Compound	Symmetry	Theory	Result	experiment
Tl2GeS3	No. 2	DFT-r2SCAN	calculated least direct gap 2.07 eV	-
SrYbHf2O6	No. 146	DFT-HSE06	calculated least direct gap 2.19 eV	-
thorium oxysulfide	No. 129	DFT-HSE06	calculated least direct gap 2.00 eV; density 8.80 g/cm³; energy above competing phases -107 meV/atom	band gap 2.22 eV (single crystal, single-crystal optical absorption), density 8.78 g/cm³ (PbFCl type, X-ray density)
Mn2NCl	No. 33	r2SCAN+rVV10	calculated least direct gap 1.86 eV	-
Cs2PdBr2Cl3	No. 71	HSEsol	calculated least direct gap 0.71 eV; density 3.82 g/cm³; energy above competing phases 14 meV/atom	-
Ag2GeS3	Cmc21	DFT-HSE06	calculated least direct gap 1.80 eV	smallest direct gap 2.13 eV (powder, UV-vis diffuse reflectance)
Li3Y2AsP2	No. 166	DFT-HSE06	calculated least direct gap 1.22 eV	-
hexagonal lithium borohydride	No. 186	DFT-PBE	calculated least direct gap 6.93 eV	-
PbBi2O4	No. 63	DFT-HSE06	calculated least direct gap 2.50 eV	-
EuHfO2(PO4)	Fmm2	DFT-r2SCAN	calculated least direct gap 0.57 eV	-
K3BiTe3	No. 198	r2SCAN+rVV10	calculated least direct gap 1.78 eV	-
K6Ti2S9	No. 3	DFT-HSE06	calculated least direct gap 2.02 eV	-
ordered K1.5Li0.5CrO4	No. 164	DFT-HSE06	calculated least direct gap 4.42 eV	-
calcium metaborate	No. 14	DFT-r2SCAN	calculated least direct gap 7.11 eV	-
Cs2MgSiS4	No. 5	DFT-PBE	calculated least direct gap 3.17 eV	-
KBeSbF6	No. 4	DFT-HSE06	calculated least direct gap 6.97 eV	-
Li10Zn2O7	No. 2	DFT-HSE06	calculated least direct gap 5.08 eV	-
Ca2GeO4	Pnma	DFT-HSE06	calculated least direct gap 5.55 eV	-
GeSi2O6	C2	DFT-r2SCAN	calculated least direct gap 5.74 eV	-
thorium selenite	No. 15	DFT-HSE06	calculated least direct gap 6.00 eV	-
LiMgVO4	No. 63	r2SCAN+rVV10	calculated least direct gap 3.94 eV	band gap 3.43 eV (powder, UV-Vis diffuse reflectance)
CsMgBr3	P63/mmc	DFT-HSE06	calculated least direct gap 5.46 eV	-
KSrCl3	No. 148	DFT-HSE06	calculated least direct gap 6.73 eV	-
LiLaMgSb2	No. 156	DFT-HSE06	calculated least direct gap 1.67 eV	-